Calculations on TiZrO₄ (No. 119) (+1.5% (001) biaxial strain) with rigid-ion Morse (force field) yield a strain-induced change in total energy of 7.167 meV/atom and an average in-plane normal stress (+ tensile, − compressive) of 5.823 GPa.
With DFT-r2SCAN, we obtain for TiLaGe (No. 129) a net spin moment of 0.15 μ_B/atom.
With DFT-PBEsol, we obtain for In₂Te₅ (No. 87) an atomic volume of 33.2 Å3/atom. Experiment gives In2Te5 (C2/c) a volume of 35.19 Å³/atom (diffraction).
With MACE-MPA-0+D3(BJ) (machine-learned potential), we obtain for ScPb2NbO6 (Pmm2) (remark: without LO-TO splitting) a highest optical phonon frequency at Γ of 709 1/cm.
Calculations on ScCsRb₂F₆ (No. 87) (+1.2% (110) biaxial strain) with DFT-PBEsol yield a strain-induced change in total energy of 0.821 meV/atom and an average in-plane normal stress (+ tensile, − compressive) of 0.756 GPa.
Calculations on Pb₃IrLa (No. 107) with DFT-PBEsol yield an enthalpy of formation of -0.08 eV/atom.
With MACE-MPA-0 (machine-learned potential), we obtain for HfZr2TiSi4 (Pm) (+2.4% biaxial strain in the (100) plane, other dimensions held) a strain-induced change in total energy of 21.38 meV/atom and an average in-plane normal stress (+ tensile, − compressive) of 7.822 GPa.
Calculations on Mo4Se7Te (Pm) (+3% biaxial strain in the (001) plane) with PBE+D3(BJ) yield an a of 5.884 angstrom, a b of 3.400 angstrom, a lattice constant c of 12.71 angstrom, a mass density of 6.947 g/cm³, an average nearest-neighbor distance of 2.561 angstrom and a minimum first-shell coordination distance d_min of Se of 2.541 angstrom.